When tetragonal CoAuLaGe$_2$ (I$\bar{4}$m2, tetragonal) is calculated with PET-OMat-S (machine-learned potential), the mean atomic volume is 19.4 A^3/atom. We ran r²SCAN on a free-standing 2D crystal of TiSSe (in the unit cell of MoSSe) and found that its electron affinity is 5.70 eV. Experiment gives InP (F-43m) a shear modulus of 33 GPa and a Young's modulus of 89 GPa. We ran PBE+D3(BJ) on wurtzite indium monophosphide and found that its arithmetic mean of the Voigt and Reuss shear moduli is 31.00 GPa, its Hill-averaged Young's modulus is 80.09 GPa, its elastic stiffness coefficient c$_{11}$ is 108.8 GPa, its elastic stiffness coefficient c$_{12}$ is 47.02 GPa and its elastic stiffness coefficient c$_{13}$ is 34.38 GPa. When orthorhombic La$_4$N$_2$O$_3$ (Pnnm, orthorhombic) is calculated with HSE, the calculated energy gap is 2.75 eV. When tetragonal ZnLaPO (P4/nmm, tetragonal) (+1% equibiaxial strain in (100)) is calculated with GGA-PBE, the minimum optical phonon frequency ω$_{min}$ at the Γ point (imaginary modes negative) is 52.64 1/cm. When orthorhombic Pt$_7$Eu$_2$Mg$_{16}$ (Cmmm, orthorhombic) is calculated with PBE+U, the ΔE$_f$ is -0.62 eV atom⁻¹. Experiment gives PbGeO3 (R-3) a volume of 17.08 Å³/atom (293 K, diffraction). When rhombohedral PbGeO$_3$ (lead metagermanate) (R3c, rhombohedral) is calculated with SevenNet-l3i5 (machine-learned potential), the mean atomic volume is 11.8 A^3/atom. When Al2NP (P3m1) (+6.75% shear strain between [0001] and [1-100]) is calculated with r²SCAN, the minimum optical phonon frequency ω$_{min}$ at the Γ point (imaginary modes negative) is 158.1 1/cm. We ran GGA-PBEsol on cubic Na$_6$Te$_2$O$_8$FCl (Fm$\bar{3}$m, cubic) and found that its m$_e$* is 0.57 m0. When β1-trinickel silicide is calculated with GGA-PBEsol, the minimum optical phonon frequency ω$_{min}$ at the Γ point (imaginary modes negative) is 209.3 1/cm. We ran HSE06@PBE on monoclinic Sn$_2$ZnGeO$_4$ (Cm, monoclinic) and found that its calculated energy gap is 2.14 eV. When orthorhombic TiZrBa$_2$O$_6$ (Pmm2, orthorhombic) (-2.25% equibiaxial strain in (001)) is calculated with rigid-ion Morse (force field) (remark: doubtful), the mean atomic volume is 13.4 A^3/atom. We ran GGA-PBE on tetragonal TiHfPb$_2$O$_6$ (P4/mmm, tetragonal) (remark: doubtful) and found that its m$_e$* is 0.79 m0. We ran PBE+U on rhombohedral NiO (nickel monoxide) (R$\bar{3}$m, rhombohedral) (uniaxially strained by +3% along [11$\bar{2}$0]) and found that its net magnetic moment μ is 0.00 μB/atom. We ran MACE-MPA-0 (machine-learned potential) on Sc2InGaO6 (R3) (+0.5% biaxial strain in the (0001) plane) and found that its mean atomic volume is 11.9 A^3/atom. When cubic GeTiO$_3$ (Pm$\bar{3}$m, cubic) is calculated with GGA-PBE, the ΔE$_f$ is -1.98 eV atom⁻¹. We ran r²SCAN on cubic ZnAu$_3$ (Pm$\bar{3}$m, cubic) and found that its density of states N(E) averaged over approximately E$_F$ ± 0.2 eV is 0.302 states/eV per atom and its Fermi-surface average of v$_F$ is 10.65 10⁵ m/s. When ZrC (Fm-3m) at ambient pressure is measured, the volume is 12.98 Å³/atom (298 K, diffraction). When B1 zirconium(IV) carbide (at p = 5 GPa) is calculated with GGA-PBEsol, the mean atomic volume is 12.5 A^3/atom. We ran GGA-PBEsol on EuLi2Ag3 (Cmmm) and found that its ΔE$_f$ is -0.23 eV atom⁻¹. When rhombohedral HfCl (hafnium(I) chloride) (R$\bar{3}$m, rhombohedral) is calculated with PBE+D3(BJ), the ΔE$_f$ is -1.36 eV atom⁻¹. When tetragonal ZrPbO$_2$Se (P4/mmm, tetragonal) (at p = 20 GPa) is calculated with GGA-PBE (remark: doubtful: the cells may differ in a second way, such as a distortion that only some of them made, so their differences needn't come from the stated change), the m$_e$* is 0.17 m0. We ran rev-vdW-DF2 on SnGeC2 (Cm) (+1% biaxial strain in the (001) plane) and found that its reciprocal of the direction-averaged inverse hole effective mass is 0.389 m0. When monoclinic CuSbCl$_4$ (P2/m, monoclinic) is calculated with r²SCAN, the reciprocal of the direction-averaged inverse hole effective mass is 1.017 m0. We ran GGA-PBE on tetragonal TlAlCdTe$_4$ (I$\bar{4}$, tetragonal) (in the unit cell of CdAlInTe$_4$) and found that its reciprocal of the direction-averaged inverse hole effective mass is 0.191 m0.